With EAM (force field), we obtain for Cu (Fm-3m) a shear modulus (VRH average) of 47.97 GPa, a polycrystalline Young's modulus (Hill) of 128.9 GPa, an elastic stiffness c11 of 170.0 GPa, an elastic stiffness c12 of 121.8 GPa and an elastic stiffness c44 of 75.82 GPa. When Cu (Fm-3m) is measured, the shear modulus is 46 GPa (fcc), the Young's modulus is 120 GPa (fcc), the C11 is 168 GPa (single crystal, 300 K), the C12 is 122 GPa (cubic, 298 K) and the C44 is 75 GPa (cubic, single crystal, 298 K).
Calculations on CdZnSi₂O₆ (#146) (uniaxially strained by +3% along [1-100]) with PBE0 yield a calculated bandgap of 5.52 eV.
With GW (G0W0@PBEsol), we obtain for rock-salt strontium monosulfide (#225) (uniaxially strained by +1% along [001]) a calculated Eg (direct) of 4.473 eV. Measurements on unstrained SrS (NaCl type, Fm-3m) find a smallest direct gap of 4.83 eV (single crystal, 2 K, direct gap at X point).
With DFT-PBEsol, we obtain for SrCdSbF (#129) a cell volume per atom of 22.9 Å^3/atom.
Calculations on Sc2PCl (Fmmm) (at 9 GPa) with rSCAN yield a calculated bandgap of 0.00 eV.
With PBE+D3(BJ), we obtain for WMo₃Te₈ (#6) a formation energy per atom of -0.22 eV per atom.
With r2SCAN0, we obtain for HfZr₂TiO₈ (#111) (P = 2.5 GPa) a calculated bandgap of 6.19 eV.
Calculations on RuNiGe₂ (#4) with MACE-MPA-0 (machine-learned potential) yield a shear modulus (VRH average) of 61.04 GPa and a polycrystalline Young's modulus (Hill) of 160.0 GPa.
Calculations on InGaN₂ (#8) (uniaxially strained by -1.5% along [001]) with PET-OMat-S (machine-learned potential) yield a cell volume per atom of 13.6 Å^3/atom.
Calculations on α-calcium metal (P = 8 GPa) with PET-OMAD-S (machine-learned potential) yield a cell volume per atom of 30.2 Å^3/atom. Measurements on Ca (Fm-3m) at ambient pressure find a volume of 43.34 Å³/atom (diffraction).
With DFT-PBE, we obtain for powellite (calcium molybdenum oxide) ((001) plane strained biaxially by -1.5%, remaining dimensions unchanged) a calculated Eg (direct) of 3.327 eV. In experiments on unstrained CaMoO4 (tetragonal scheelite, I41/a), the band gap is 3.79 eV (powder, UV-vis diffuse reflectance).
Calculations on CdZnS₂ (#46) (ε_biax = -1.5% in the (100) plane) with r2SCAN+rVV10 yield a directional harmonic mean hole mass ⟨1/mh*⟩⁻¹ of 0.425 m_e.
Calculations on rock-salt lithium fluoride with SCAN yield a cell volume per atom of 8.1 Å^3/atom. Experiment gives it a volume of 8.17 Å³/atom (diffraction).
With DFT (LDA), we obtain for Bi₂SeTe₂ (#160) a cell volume per atom of 31.0 Å^3/atom.
With DFT-PBEsol, we obtain for YSc₂AlN₄ (#139) (+3% [100] uniaxial strain, lateral dimensions fixed) (remark: doubtful: the gap is so narrow that the bands may be inverted) a directional harmonic mean hole mass ⟨1/mh*⟩⁻¹ of 0.380 m_e.
With SevenNet-0 (machine-learned potential), we obtain for NiAuSn₈ (#21) a formation energy per atom of -0.13 eV per atom.
Calculations on Zn₅S₄Se (#160) (uniaxially strained by +2% along [0001]) with Stillinger-Weber (force field) yield a cell volume per atom of 20.6 Å^3/atom.
With DFT-PBEsol, we obtain for vanadium(IV) oxide (#62) a maximum site-projected spin moment of 1.023 μB and a ΔE relative to C2/m of 38.66 meV per atom.
Calculations on CaAl₂ZrO₆ (#123) with MACE-MPA-0 (machine-learned potential) yield a cell volume per atom of 10.0 Å^3/atom.
With GFN1-xTB (tight binding), we obtain for WMoSe₄ (#187) a cell volume per atom of 19.3 Å^3/atom.
Calculations on Fe4CoNi3 (I4/mmm) with SevenNet-0 (machine-learned potential) yield a bulk modulus B of 145 GPa.
Calculations on YSc₂InN₄ (#119) (ε_biax = +2% in the (001) plane) with DFT-HSE06 yield a calculated Eg (direct) of 1.873 eV.
With DFT-PBEsol, we obtain for Nb2Mo5 (Fmmm) (-2% uniaxial strain along [100]) a lattice parameter along the a axis of 3.100 Å, a length of lattice vector b of 4.520 Å, a lattice constant c of 31.44 Å, a volumetric mass density of 10.04 g cm⁻³, a ⟨dNN⟩ of 2.694 Å and a shortest Mo nearest-neighbour distance of 2.667 Å.
With DFT-r2SCAN, we obtain for cadmium diphosphate (#12) (P = 3 GPa) a lattice parameter along the a axis of 6.785 Å, a length of lattice vector b of 8.837 Å, a lattice constant c of 4.568 Å, a volumetric mass density of 4.926 g cm⁻³, a ⟨dNN⟩ of 1.650 Å and an average Cd-site bond length (6 nearest neighbors) of 2.283 Å. Experimentally, Cd2P2O7 (P-1) at ambient pressure has a density of 4.965 g/cm³ (288 K).